Q: What does r2SCAN+rVV10 give for In3Bi [R-3] (no spin)?
A: The volume is 28.3 Å³/atom.

Q: What does r2SCAN give for ScMnN2 [P-3m1, no. 164]?
A: The volume is 9.9 Å³/atom.

Task: estimate the r2SCAN result for MnCsSe2 [I-4m2, no. 119].
Answer: volume 30.6 Å³/atom

Q: What does r2SCAN+U+rVV10 give for VKSi2O6 [Pnma, no. 62]?
A: The volume is 14.2 Å³/atom.

Q: What does r2SCAN give for InZn3Cu3 [P3m1, no. 156]?
A: The volume is 14.1 Å³/atom.

Q: What does r2SCAN give for Ca2OSe [Pmmn]?
A: The volume is 20.4 Å³/atom.

Q: What does r2SCAN give for Pd3B [Pnma, no. 62]?
A: The volume is 12.7 Å³/atom.
In the lab, it shows a volume of 12.49 Å³/atom (diffraction).

Q: What does r2SCAN give for GaVSi2 [P42/mnm, no. 136]?
A: The volume is 16.3 Å³/atom.

Q: What does r2SCAN give for Ga2HfO5 [P21/c]?
A: The volume is 10.4 Å³/atom.

Task: estimate the r2SCAN+rVV10 result for RhSe2 [Fd-3m, no. 227].
Answer: volume 20.8 Å³/atom
As measured, RhSe2 (Pa-3) has a volume of 17.84 Å³/atom (diffraction).

Task: estimate the r2SCAN+rVV10 result for ZrPb3O5 [P21/c, no. 14].
Answer: volume 17.7 Å³/atom

Task: estimate the r2SCAN result for CoPN2 [Fdd2].
Answer: volume 9.5 Å³/atom

Q: What does r2SCAN give for Co4Cr2P3 [P-6, no. 174]?
A: The volume is 11.2 Å³/atom.

Q: What does r2SCAN+rVV10 give for Ga3Br5 [P1, no. 1]?
A: The volume is 31.8 Å³/atom.

Task: estimate the r2SCAN result for MoBaS3 [P21/c, no. 14].
Answer: volume 23.1 Å³/atom

Task: estimate the r2SCAN result for Nb4Ge3 [C2/m, no. 12].
Answer: volume 16.6 Å³/atom

Q: What does r2SCAN give for Pt4Ge [P-421c]?
A: The volume is 15.7 Å³/atom.

Q: What does r2SCAN+rVV10 give for MnGeS3 [P21/m, no. 11]?
A: The volume is 19.6 Å³/atom.

Q: What does r2SCAN give for CuPd3Ni4 [P4/mmm, no. 123]?
A: The volume is 12.4 Å³/atom.

Task: estimate the r2SCAN result for Sc2W3N6 [P63/mcm].
Answer: volume 10.8 Å³/atom

Q: What does r2SCAN give for VTaSrO6 [P21/c, no. 14]?
A: The volume is 13.9 Å³/atom.

Q: What does r2SCAN give for RhHfO2(BO3) [P-1]?
A: The volume is 10.1 Å³/atom.

Task: estimate the r2SCAN result for In3Ti4B2 [P-6m2, no. 187].
Answer: volume 16.0 Å³/atom

Task: estimate the HSE06 result for CaMgTe2 [I-42d].
Answer: volume 38.8 Å³/atom

Q: What does r2SCAN give for PdCoSrAs2 [I-4m2, no. 119]?
A: The volume is 19.7 Å³/atom.

Q: What does r2SCAN give for W4YB [Pmmn, no. 59]?
A: The volume is 16.4 Å³/atom.

Q: What does r2SCAN give for Ta5ZrC2 [P4mm, no. 99]?
A: The volume is 15.3 Å³/atom.

Q: What does r2SCAN give for Pd6LaSi3 [Pnma, no. 62]?
A: The volume is 16.3 Å³/atom.

Task: estimate the r2SCAN result for LaZr2TiN5 [Pnma].
Answer: volume 12.6 Å³/atom

Task: estimate the r2SCAN result for NiFeCaP2 [I-4m2, no. 119].
Answer: volume 14.8 Å³/atom

Q: What does r2SCAN+rVV10 give for Bi2TaTi [P21/m, no. 11]?
A: The volume is 22.7 Å³/atom.

Q: What does r2SCAN+rVV10 give for rock salt CoC?
A: The volume is 7.9 Å³/atom.